- Ag3Cu3Pt (Cmcm): r2SCAN meta-GGA calculated band gap 0.00 eV
- marrite (AgPbAsS3), (0 0 1) slab, slab thickness = 7.3 Å: TASK calculated band gap 2.25 eV
- PdTe5(1 0 0) slab (P2/m), slab thickness = 10.2 Å: HSE06 hybrid DFT calculated band gap 0.00 eV
- tetraberyllium boride (Be4B) (P4/nmm), (1 0 0) slab, slab thickness = 8.3 Å: GGA-PBEsol calculated band gap 0.00 eV
- Fe3As (P63/mmc): HSE03 calculated band gap 0.00 eV
- ScTa4Fe5 (P4/mmm), (110) surface, 8.6 Å film: HISS calculated band gap 0.00 eV
- Mn3Co2(0 0 1) slab (C2/c), slab thickness = 11.7 Å: DFT-LDA (remark: doubtful) calculated band gap 0.00 eV
- Mg5In2Sn2, (001) film, about 12 Å thick (on the ordered crystal's own axes), with Ga for the outermost In: r2SCAN meta-GGA calculated band gap 0.00 eV
- monoclinic lanthanum cobalt manganese oxide(0 1 0) slab, slab thickness = 5.4 Å: HSE06 hybrid DFT calculated band gap 2.05 eV
- Sc2Si3(1 0 0) slab (Fdd2), slab thickness = 9.0 Å: N12-SX calculated band gap 0.00 eV
- Na2TcI6 (R-3), 2D slab, 2 layers thick: rVV10 calculated band gap 0.00 eV
- VPd (P4/nmm), (001) surface, 17.8 Å film: optB86b-vdW calculated band gap 0.00 eV
- Nb8ReWMo2 (C2/m): r2SCAN meta-GGA calculated band gap 0.00 eV
- V9Te2Se6 (P1): r2SCAN meta-GGA calculated band gap 0.00 eV
- BaMgAg (Pnma): HSE12s calculated band gap 0.00 eV
- Co2Pt2Cu(0 1 0) slab (Imm2), slab thickness = 3.6 Å: HSE06 hybrid DFT calculated band gap 0.00 eV
- TaFeTe2 (P3m1), 2D slab, 1-layer: DFT-LDA calculated band gap 0.00 eV
- lead ferrotantalate (Pb2FeTaO6) (I4/m), (1 0 0) slab, slab thickness = 11.2 Å: HSE06 hybrid DFT (remark: not the ground state; doubtful: the cells may differ in a second way, such as a distortion that only some of them made, so their differences needn't come from the stated change) calculated band gap 2.82 eV
- InAl3As3Sb (P3m1): HSE06 hybrid DFT calculated band gap 1.07 eV
- elemental tin (Sn), slab cut parallel to the (110) plane, ~8 Å thick: HSE06 hybrid DFT calculated band gap 0.00 eV
- Ag2Zn2TeO6(0 1 0) slab (C2/m), slab thickness = 4.6 Å: N12-SX calculated band gap 2.54 eV
- B3AlNP3 (Amm2): r²SCANh calculated band gap 1.13 eV
- ZrPd2Cu (Pmmn): HISS+SOC calculated band gap 0.00 eV
- NaLiWO4 (R3): PBE0 calculated band gap 7.30 eV
- tetragonal silver tetraiodocadmate(1 0 1) slab (I-42m), slab thickness = 22.7 Å: TASK calculated band gap 3.42 eV
- MgPdAu6(1 1 0) slab (Fmmm), slab thickness = 4.7 Å: HSE06 hybrid DFT calculated band gap 0.00 eV
- BaSr2V3O9 (P-3m1): PBEsol+DMFT calculated band gap 0.00 eV
- In3GaAs4 (P3m1), (11-20) surface, 10.5 Å film: PBEsol+D3(BJ) calculated band gap 0.82 eV [experiment: bulk In0.75Ga0.25As (alloy, F-43m): band gap = 0.57 eV (12 K, band-to-band photoluminescence peak)]
- BaAgBiTe3(0 1 0) slab (P21/m), slab thickness = 6.8 Å: HISS calculated band gap 1.48 eV
- ordered Sn0.5Ge0.5O2(1 1 0) slab (I41md), slab thickness = 9.2 Å: HSE06 hybrid DFT calculated band gap 3.61 eV
- CsNaCuP (P21/m): WC calculated band gap 0.64 eV
- KSnH(0 1 0) slab (P21/m), slab thickness = 9.2 Å: GW (G0W0 from r²SCAN) calculated band gap 1.61 eV